Compound & Space group & System & experimental value & Functional & Remark & Result \\
\hline
ScTaO4 & P-4m2, #115 & lattice fixed to that of YTaO4 & - & PBE & - & computed VBM–CBM gap 2.6 eV \\
Bi4Se3Te3 & Pm, #6 & biaxially strained by +1.5% in the (001) plane, cell otherwise fixed & - & HSE06 & doubtful: the k-points may have missed a band edge, or a crossing of bands & computed VBM–CBM gap 1.2 eV \\
Pb2HfTiO6 & P4/mmm, #123 & - & - & PBE & - & volume per atom 13 Å3/atom \\
ZrO2 & Pca21, #29 & [010] axis strained by +3%, remaining dimensions unchanged & unstrained ZrO2 (monoclinic, P21/c): smallest direct gap 5.3 eV (electron energy loss spectroscopy) & HSE06@PBE & - & computed direct gap E_g,dir 5.942 eV \\
GaAl5N3As3 & P3m1 & on the lattice of GaAl5N3P3 & - & PBEsol & - & bulk modulus B 129 GPa \\
rock-salt HfN & Fm-3m, #225 & - & shear modulus 141 GPa (isotropic average), Young's modulus 464 GPa (NaCl type), C12 119 GPa (rock salt), C44 150 GPa (rock salt) & PBE & - & near-Fermi-level density of states (DOS, window half-width ≈ 0.2 eV) 0.312 states/eV per atom; average Fermi velocity 10.60 10⁵ m/s; G_H 159.2 GPa; E_VRH 399.6 GPa; C12 111.1 GPa; C44 120.0 GPa \\
magnetite (Fe3O4) & Fd-3m, #227 & external pressure of 2 GPa & - & PBEsol & - & computed VBM–CBM gap 0.0 eV \\
B20 PtAl & - & - & - & PET-OMat-S (machine-learned potential) & - & longitudinal sound velocity v_l (polycrystalline) 4.757 km s⁻¹; polycrystalline transverse sound velocity 2.433 km s⁻¹; elastic Debye temperature θ_D 330.3 K \\